Calculated properties

KCNSe (No. 14) | HSE06 | calculated widest gap near the Fermi level 4.674 eV | calculated gap between filled and empty levels 4.674 eV
Sr₃Al₁₁ (No. 12), Ga replacing Al (Ga_Al) (12-fold site), 1 out of 22 | r2SCAN | density of states within about 0.4 eV of the Fermi level 0.356 states/eV per atom
Nb₄Pd₃Pt₉ (No. 8) | PET-OMat-S (machine-learned potential) | bulk modulus 232 GPa
Hf3Ni4Si4 (Immm) | r²SCAN+rVV10 | density of states within about 0.4 eV of the Fermi level 0.342 states/eV per atom
MnNi₅Zn₆(001) (No. 71), slab thickness = 11.3 Å | PBEsol | mean distance to the nearest neighbour 2.449 Å | distance between the film's outermost nuclei 9.643 Å | shortest distance between two atoms 2.395 Å
Cu₂HgO₄ (No. 141), neutral antisite Hg on the Cu sublattice (Hg_Cu), 28-atom supercell | r²SCAN+D4 | net spin moment of the cell 1 μB | largest spin moment on one atom 0.226 μB
K₂CdGeO₄(100) (No. 82), slab thickness = 14.7 Å | PBEsol | electron affinity 3.5 eV
Ti₄Co₇Ge₆ (No. 229), Sb replacing Ge (Sb_Ge), 8.33% Sb-doped | HSE12s | density of states within about 0.4 eV of the Fermi level 0.466 states/eV per atom
TlSe-type InGaTe₂(100), slab thickness = 4.1 Å | HISS (remark: doubtful: it includes the strain energy of another functional's geometry) | surface energy 0.2 J/m2
Mg₄La₂RhAg (No. 38), Y replacing La (Y_La) (13-fold site), 1 out of 8 | PET-OMat-S (machine-learned potential) | substitution energy 0.1 eV
Pt₅S₄Se₃Te₃ (No. 1), neutral vacancy on the Pt sublattice (V_Pt) (next to 2 S, 2 Se and 2 Te), 30-atom cell, μ_i = μ_i(pure element) | LDA (remark: doubtful: it includes the strain energy of another functional's geometry) | formation energy 2.0 eV
MgTiAu₄ (No. 123) | SevenNet-l3i5 (machine-learned potential) | formation energy -0.5 eV/atom
V₂Mo₂Ge₃Si₅ (No. 38), Hf replacing vanadium (Hf_V) (next to 3 Ge and 7 Si), 1 out of 6 | LDA (remark: doubtful: it includes the strain energy of another functional's geometry) | substitution energy 0.3 eV
TlCuSe (P4/nmm), neutral Tl vacancy, 24-atom cell | rev-vdW-DF2 | calculated widest gap near the Fermi level 0.341 eV | calculated gap between filled and empty levels 0.000 eV [experiment: TlCuSe (P4/nmm): band gap = 0.56 eV (polycrystal, doped, Arrhenius fit of Hall carrier density)]
MgZn₂Al₂(100) (No. 139), slab thickness = 11.6 Å | r2SCAN | surface energy 1.1 J/m2
Sc4CSe3 (Cmmm), neutral Sc vacancy (12-fold site), 32-atom cell | r2SCAN | largest shift of a host atom 0.266 Å
TaNb₂N₃ (No. 164), C replacing N (C_N) (site 4 of 4), 1 out of 24 | r2SCAN | density of states within about 0.4 eV of the Fermi level 0.209 states/eV per atom
Ta₃NbP₄ (No. 44), neutral vacancy on the Nb sublattice (V_Nb), 32-atom cell, μ_i = μ_i(pure element) | PBEsol | formation energy 4.9 eV
GaSI (No. 31), neutral vacancy on the S sublattice (V_S), 36-atom cell, μ_i = μ_i(pure element) | LDA (remark: doubtful: it includes the strain energy of another functional's geometry) | formation energy 2.9 eV
ZrTi₃PdAu (No. 139) | PET-OMat-S (machine-learned potential) (remark: doubtful: it relaxed to a cell whose proportions differ from the given one's by over 8%) | shear modulus (Hill average) 34.47 GPa | Young's modulus (Hill average) 94.70 GPa | highest zone-centre vibration of the computed cell 273.0 cm⁻¹ | energy of mixing from Zr4PdAu and Ti4PdAu in the P4/mmm structure 25.62 meV/atom | Poisson's ratio (Hill average) 0.373 | longitudinal speed of sound in a polycrystal 4.519 km/s
ScAgGa(100) (No. 71), slab thickness = 8.9 Å | PBEsol | density of states within about 0.2 eV of the Fermi level 0.733 states/eV per atom
La₄Y₆Pd₃Pt (No. 1) | PBEsol | formation energy -0.6 eV/atom
YInV2O8 (I-4m2), (100) surface, 7.0 Å film | r2SCAN | ionization potential 7.7 eV
SrGeF₆(110) (No. 225), slab thickness = 5.9 Å | r2SCAN | electron affinity 2.4 eV